Simulation summary

hcp indium metal
functional: DFT-PBEsol
calculated band gap Eg: 0.00 eV
experimental value: In (I4/mmm): band gap = 0 eV (a metal, no gap)

CdTiAlGa (Pmmm), 3/3 SL
functional: DFT-PBEsol
formation enthalpy: -0.27 eV/atom

TaSeS (R3m), 1/1 SL
functional: rev-vdW-DF2
near-Fermi-level density of states (DOS, window half-width ≈ 0.4 eV): 0.489 states/eV per atom

RuPtCuAl₃ (Cmmm), 1/1 SL
functional: DFT-PBEsol
formation enthalpy: -0.67 eV/atom

Ti4Cu3Ni3 (Cmme), 2 + 2 superlattice
functional: DFT-PBEsol
formation enthalpy: -0.27 eV/atom

MgSiO3 post-perovskite (Cmcm)
functional: rigid-ion Morse (force field)
V/N: 8.7 A^3/atom
experimental value: MgSiO3 (Pbca): volume = 10.43 Å³/atom (diffraction)

Ba₂CPNI₂ (Cm)
functional: DFT-PBEsol
effective mass of electrons: 1.66 m0

Ta₄VWMn₂ (P4/mmm), 1/1 SL
functional: DFT (r2SCAN)
near-Fermi-level density of states (DOS, window half-width ≈ 0.4 eV): 0.680 states/eV per atom